Computed values

With PET-OMAD-S (machine-learned potential), we obtain for rock-salt TaC in Fm-3m an average volume per atom of 10.9 A^3/atom. Measurements on it find a volume of 11.04 Å³/atom (diffraction). With SevenNet-0 (machine-learned potential), we obtain for Co4W3NbGe4 in Pm an average volume per atom of 13.8 A^3/atom. With r2SCAN, we obtain for ZnTi5Sb2 in I4/mcm an average volume per atom of 17.6 A^3/atom. Calculations on wurtz-stannite CdLi2GeS4 with PBEsol yield an average volume per atom of 20.9 A^3/atom. Experiment gives CdLi2GeS4 (Pmn21) a volume of 21.10 Å³/atom (296 K, diffraction). With PET-OMat-S (machine-learned potential), we obtain for SnZnTl2Se4 in I-42m an average volume per atom of 28.7 A^3/atom. With PET-OMAD-S (machine-learned potential), we obtain for Sn4Pb4ZnMgTe10 in Pm an average volume per atom of 30.5 A^3/atom. With r2SCAN, we obtain for Ru2CoTi3Si3 in Amm2 an average volume per atom of 13.7 A^3/atom. Calculations on Y2LuSc3Pd6 in Immm with PET-OMAD-S (machine-learned potential) yield an average volume per atom of 18.9 A^3/atom. Calculations on Ta5WPt2 in P-4m2 with PET-OMAD-S (machine-learned potential) yield an average volume per atom of 16.6 A^3/atom. Calculations on MgLuNO in P4/mmm with PBEsol yield an average volume per atom of 11.8 A^3/atom. With PBEsol, we obtain for MgZn4Cd3S2Se2Te4 in P1 an average volume per atom of 26.6 A^3/atom. Calculations on In3BiTe in P21/m with PBEsol yield an average volume per atom of 29.9 A^3/atom. With SevenNet-l3i5 (machine-learned potential), we obtain for CoTa4P in P4/mcc an average volume per atom of 15.8 A^3/atom. With PET-OMAD-S (machine-learned potential), we obtain for GaRhYCa in Amm2 an average volume per atom of 22.5 A^3/atom. With PBEsol, we obtain for Cs3F2Cl in P-3m1 an average volume per atom of 30.5 A^3/atom. Calculations on YbH2O2Cl in P21/m with r2SCAN yield an average volume per atom of 11.7 A^3/atom. When it is measured, the volume is 11.44 Å³/atom (141 K, diffraction). With LAK, we obtain for SnSr3Ba3GeO2 in R-3m an average volume per atom of 30.2 A^3/atom. With r2SCAN, we obtain for La4PdPt3Si4 in C2 an average volume per atom of 22.3 A^3/atom. With PET-OMAD-S (machine-learned potential), we obtain for RhRuCaC2 in I-4m2 an average volume per atom of 13.7 A^3/atom. Calculations on Rh4P4Se3S in R3 with PBEsol yield an average volume per atom of 15.9 A^3/atom. With SevenNet-l3i5 (machine-learned potential), we obtain for HfCu2S3 in P21/m an average volume per atom of 19.0 A^3/atom. Calculations on Mg4CdO5 in I-4 with r2SCAN yield an average volume per atom of 12.6 A^3/atom. Calculations on Zn3La2Ba in P4/mmm with PBEsol yield an average volume per atom of 27.1 A^3/atom. Calculations on NiCoCeLaN in Imma with r2SCAN (remark: doubtful) yield an average volume per atom of 18.5 A^3/atom. Calculations on In2Sb4O8BrCl in I4/mmm with r2SCAN yield an average volume per atom of 15.5 A^3/atom. Calculations on Sn2Te5 in C2/m with PET-MAD-S 1.6 (machine-learned potential) yield an average volume per atom of 36.5 A^3/atom. Calculations on Ga3AlZn4Ag4Te12 in P1 with r2SCAN yield an average volume per atom of 30.0 A^3/atom. With LDA, we obtain for RhMo3 in Pm-3n an average volume per atom of 14.7 A^3/atom. Calculations on ScLa3O6 in Amm2 with MACE-MPA-0 (machine-learned potential) yield an average volume per atom of 16.0 A^3/atom. Calculations on ScSb3Se4TeS in Pm with PET-OMat-S+D3(BJ) (machine-learned potential) yield an average volume per atom of 26.5 A^3/atom. Calculations on NiYLa2 in P4mm with PBEsol yield an average volume per atom of 26.6 A^3/atom. Calculations on Zn2Hg2MgTe5 in R3m with r2SCAN yield an average volume per atom of 32.3 A^3/atom.